Computed values

PBEsol run on KTlCl2 (P-3m1), on the lattice of KTlBr2 (remark: without LO-TO splitting) finished: highest phonon wavenumber at q = 0 (without LO–TO splitting) = 132 cm^-1
PBEsol run on cubic RbMnF₃, -4.5% biaxial strain in the (001) plane finished: crystal density = 4.586 g cm⁻³, mean nearest-neighbour (NN) spacing = 2.220 Å, shortest Mn–neighbor distance in the first coordination shell = 2.017 Å, longest Mn bond length in the first coordination shell = 2.196 Å, strain perpendicular to the (001) plane = 3.966 %; vs lab value: unstrained RbMnF3 (cubic perovskite, Pm-3m): density = 4.317 g/cm³ (300 K, X-ray density)
r²SCAN run on cubic perovskite RbZnF₃ (Pm-3m), +2% biaxial strain in the (110) plane, other dimensions held (remark: doubtful) finished: hole effective mass (harmonic mean over directions) = 1.270 m_e
PBEsol run on barium zirconium titanium oxide Ba₂ZrTiO₆ (P4mm), -3.6% biaxial strain in the (001) plane finished: hole effective mass (harmonic mean over directions) = 1.568 m_e
PBE run on beta-Zn₂V₂O₇ finished: E_form = -2.03 eV atom⁻¹
SevenNet-0 (machine-learned potential) run on tin germanide SnGe (P6₃/mmc) finished: E − E(P3m1) = 81.04 meV/atom
PET-OMAD-S (machine-learned potential) run on orthorhombic perovskite BaPbO₃, -0.5% uniaxial strain along [100] finished: wavenumber of the lowest-lying optical phonon at the Brillouin zone centre (negative if imaginary) = 62.12 cm^-1
PBEsol run on LaB₂C₂ (P4/mbm), +0.5% uniaxial strain along [110] finished: average transverse strain = -0.117 %
PBEsol run on ZrVSe₂Te₂, isolated sheet (remark: doubtful) finished: largest single-site spin moment (m_max) = 1.274 μ_B
MACE-MPA-0 (machine-learned potential) run on scandium gallium nitride Sc₃GaN (Pm-3m) finished: bulk modulus B = 115 GPa
PBE run on lead aluminum titanium oxide PbAl₂TiO₆ (Imm2) finished: cell volume per atom = 10.6 A^3/atom
rev-vdW-DF2 run on PbZrCO (P3m1) finished: calculated E_g = 0.29 eV
PBE run on tetragonal SrZrO3 (I4/mcm), -1.6% uniaxial strain along [001] (remark: doubtful) finished: hole effective mass (harmonic mean over directions) = 2.401 m_e
r²SCAN run on Ti₂S₃Se, isolated sheet finished: VBM depth below vacuum = 6.51 eV
LDA run on chromium tin oxide Cr₃SnO₈ (C2/m), +0.75% biaxial strain in the (001) plane finished: longest Cr bond length in the first coordination shell = 1.939 Å, strain perpendicular to the (001) plane = -0.952 %
PBE+D3(BJ) run on Mo₂S₃Se (P3m1) finished: calculated E_g = 0.68 eV; vs lab value: Mo2S3Se (alloy, P63/mmc): optical gap = 1.79 eV (1 layer, photoluminescence)
PET-MAD-S 1.6 (machine-learned potential) run on Al₅PAs₃Sb (Cm) finished: VRH shear modulus G = 38.44 GPa, E_VRH = 96.41 GPa, VRH Poisson's ratio = 0.254, estimated Vickers hardness (empirical correlation) = 5.805 GPa, polycrystalline P-wave velocity = 5.688 km/s, isotropic aggregate V_S = 3.267 km/s
PET-MAD-S 1.6+D3(BJ) (machine-learned potential) run on Be₄I₅Br₃ (P1), -1.5% biaxial strain in the (001) plane finished: elastic strain energy = 0.897 meV/atom, average in-plane stress (tensile positive) = -0.314 GPa
GW (G0W0 from PBEsol) run on Al₂PAs (P3m1), at 1 GPa finished: calculated E_g = 2.25 eV
PBEsol run on bismuth antimonide BiSb (P2/c), +0.5% biaxial strain in the (001) plane finished: cell volume per atom = 32.7 A^3/atom
PBE run on Ca2TiNbO6 (P4/mmm) (remark: doubtful: it includes the strain energy of another functional's geometry) finished: E_form = -3.00 eV atom⁻¹
MACE-MPA-0 (machine-learned potential) run on TaIrAl2 (I-4m2), -1.2% uniaxial strain along [110] finished: elastic strain energy = 1.524 meV/atom, tension-positive uniaxial stress = -2.698 GPa
PBEsol run on Nb₃CN₂ (P-3m1), +2.4% biaxial strain in the (0001) plane finished: strain perpendicular to the (0001) plane = -2.491 %
PBE run on NiAuSn8 (C222), -2% biaxial strain in the (001) plane finished: average in-plane stress (tensile positive) = -2.481 GPa